Computed values

Q: What does r2SCAN+rVV10 give for Pb2Pa2O7 (Fd-3m)?
A: The bulk modulus B$_{0}$ is 118 GPa.

Q: What does DD-r2SCANH with spin-orbit coupling give for orthorhombic Al$_{2}$Ca$_{2}$N$_{4}$Sr (Pnna, orthorhombic)?
A: The DD-r2SCANH minimum direct gap minus fundamental gap is 0.00 eV.

Task: estimate the HSE06 result for KScO2 (I-42d).
Answer: calculated E$_{gap}$ 5.20 eV

Task: estimate the r2SCAN result for cubic AgCu$_{4}$Zr (F$\bar{4}$3m, cubic).
Answer: D$_{calc}$ 9.03 g cm⁻³, energy relative to the most stable decomposition products -23 meV atom⁻¹, cohesive energy per atom 4.18 eV atom⁻¹ and Fermi-level density of states 0.61 per eV per atom

Task: estimate the HSE06 result for CaMgPCl (P63mc).
Answer: calculated smallest valence-to-conduction band separation at the same k-point 3.28 eV, D$_{calc}$ 2.21 g cm⁻³ and energy relative to the most stable decomposition products 63 meV atom⁻¹

Q: What does r2SCAN give for the (10-12) surface of LiCuZnTe2 (P3m1)?
A: The surface energy is 0.19 J/m².

Q: What does r2SCAN give for orthorhombic Ge$_{4}$Hf$_{6}$SbSi$_{4}$Te (Pmm2, orthorhombic)?
A: The average surface energy γ$_{avg}$ of the Wulff particle is 0.69 J/m², the relative area of the most exposed facet family in the Wulff construction is 64 %, the flatness of the equilibrium crystal habit is 3.59, the elongation ratio of the Wulff shape is 1.17, the degree of sphericity of the equilibrium crystal habit is 0.69 and the 5 nm particle formation energy is -0.492 eV atom⁻¹.

Task: estimate the r2SCAN+U+rVV10 result for monoclinic CuO$_{13}$S$_{4}$ (C2/c, monoclinic).
Answer: D$_{calc}$ 2.99 g cm⁻³ and energy relative to the most stable decomposition products 6 meV atom⁻¹

Task: estimate the r2SCAN result for the (111) face of cubic Ir$_{7}$Re (Fm$\bar{3}$m, cubic).
Answer: surface energy 2.54 J/m²

Task: estimate the r2SCAN result for the (331) surface of Sr2Sb2O7 (Fd-3m).
Answer: surface energy 1.37 J/m²

Task: estimate the r2SCAN result for InKRb2Sb2 (Ibam).
Answer: formation energy per atom -0.60 eV atom⁻¹

Q: What does r2SCAN+U give for tetragonal Mn$_{15}$O$_{16}$ (I4$_{1}$/amd, tetragonal)?
A: The net magnetization is 0.10 μB/atom.

Task: estimate the r2SCAN+rVV10 result for orthorhombic BCNdSe (Cmce, orthorhombic).
Answer: volume per atom 15.7 Å³ per atom

Task: estimate the r2SCAN+rVV10 result for monoclinic AsGaO$_{4}$ (P2$_{1}$/c, monoclinic).
Answer: volume per atom 9.4 Å³ per atom
As measured, AsGaO4 (P3121) has a volume of 13.61 Å³/atom (173 K, diffraction).

Q: What does r2SCAN give for Pd7Te3 (C2/m)?
A: The net magnetization is 0.00 μB/atom.

Task: estimate the G0W0 with spin-orbit coupling result for monoclinic Se$_{12}$SnTh$_{4}$Y$_{2}$ (Pm, monoclinic).
Answer: calculated E$_{gap}$ 1.18 eV

Task: estimate the r2SCAN+rVV10 result for half-Heusler MgNiSb (F$\bar{4}$3m, cubic).
Answer: modulus of rigidity 50 GPa and E-modulus 129 GPa

Q: What does r2SCAN give for an interstitial H atom in hexagonal Ir$_{2}$PtSn$_{3}$ (P6$_{3}$/mcm, hexagonal)?
A: The single-atom hydrogen binding energy in the host is -0.50 eV, the relaxation volume Ω$_{rel}$ of an interstitial hydrogen atom is 4.0 Å3 and the change in total magnetic moment of the cell on adding one H atom is 0.00 μ_B.

Task: estimate the PBEsol result for CsCl-type LiPd (Pm$\bar{3}$m, cubic) (compare: elements).
Answer: V$_{PBEsol}$ 12.69 Å³ per atom and PBEsol formation energy -0.360 eV atom⁻¹
In experiments on it, the volume is 13.31 Å³/atom (diffraction).

Task: estimate the HSE06, as a correction to r2SCAN+rVV10 result for the (0001) face of hexagonal AlTe (P6$_{3}$/mmc, hexagonal) (against: TiO2).
Answer: E$_{vac}$ − E$_{VBM}$ (HSE06) 4.84 eV and depth of the HSE06 conduction band minimum below the vacuum level 3.72 eV

Task: estimate the r2SCAN result for the (011) face of orthorhombic PtY$_{2}$ (Pnma, orthorhombic).
Answer: E$_{vac}$ − E$_{F}$ 2.85 eV

Task: estimate the r2SCAN result for triclinic ordered Na$_{1.5}$Li$_{0.5}$O (P$\bar{1}$, triclinic).
Answer: net magnetization 0.00 μB/atom

Task: estimate the r2SCAN result for the (11$\bar{2}$0) face of trigonal Al$_{3}$FeNbSc (P$\bar{3}$m1, trigonal).
Answer: E$_{vac}$ − E$_{F}$ 4.14 eV

Task: estimate the r2SCAN result for the (10$\bar{1}$7) face of rhombohedral Re$_{3}$WZr$_{2}$ (R$\bar{3}$, rhombohedral).
Answer: surface energy 3.10 J/m²

Q: What does PBEsol give for Li24CuZn7P4 (P3m1)?
A: The modulus of rigidity is 29 GPa and the E-modulus is 70 GPa.

Q: What does r2SCAN+rVV10 give for cubic BaIr$_{4}$Sb$_{12}$ (Im$\bar{3}$, cubic)?
A: The volume per atom is 24.4 Å³ per atom.

Task: estimate the r2SCAN+rVV10 result for the (100) surface of PtTlSb (F-43m).
Answer: E$_{vac}$ − E$_{F}$ 4.25 eV

Task: estimate the r2SCAN+rVV10 result for InPr5As4 (Cmcm).
Answer: modulus of rigidity 41 GPa and E-modulus 103 GPa

Task: estimate the r2SCAN result for BaPtSi3 (I4mm).
Answer: bulk modulus B$_{0}$ 96 GPa

Q: What does r2SCAN give for trigonal CaO$_{6}$Ta$_{2}$ (P$\bar{3}$1m, trigonal)?
A: The bulk modulus B$_{0}$ is 115 GPa.

Task: estimate the r2SCAN result for tetragonal Hg$_{2}$Ir$_{4}$Sc$_{3}$ (I4/mmm, tetragonal).
Answer: net magnetization 0.00 μB/atom

Task: estimate the r2SCAN result for orthorhombic AsSSc (Cmce, orthorhombic).
Answer: D$_{calc}$ 4.61 g cm⁻³, energy relative to the most stable decomposition products 63 meV atom⁻¹, cohesive energy per atom 4.80 eV atom⁻¹ and Fermi-level density of states 0.01 per eV per atom